K3Hg11 (Immm): calculated and measured properties

Density. Calculations give 9.36 g/cm³ with r2SCAN. Measurements give 10.13 g/cm³ (α-La3Al11 type, X-ray density from lattice parameters).

Volume. Calculations give 29.46 Å³/atom with r2SCAN. Measurements give 27.21 Å³/atom (diffraction).